Simulation summary

compound, space group, system, functional, result, observed
orthorhombic ordered YNi4Si0.5Ge0.5, "Immm, No. 71", -, PBEsol+DMFT, largest paramagnetic-state d-shell local moment at long times 0.077 Bohr magnetons; instantaneous d-shell moment (maximum over sites) 1.008 Bohr magnetons; quasiparticle mass enhancement 1.325, -
ramsdellite titania, -, -, HSE, lattice parameter a 9.428 Å; b 2.954 Å; c 4.893 Å; theoretical density 3.893 g cm⁻³; ⟨d_NN⟩ 1.884 Å; minimum distance from Ti to its nearest neighbors 1.877 Å, "a = 9.459, b = 2.958, c = 4.902 Å (diffraction, on the paper's own axes), density 3.87 g/cm³ (TiO2-R (ramsdellite))"
TiNb3C4, Pmm2, -, r²SCAN, volume per atom 12.1 Å³/atom, -
rhombohedral MgLa2HfO6, "R-3, No. 148", on the lattice of MgLa2GeO6, vdW-DF-cx, conduction-band effective mass 1.89 mₑ, -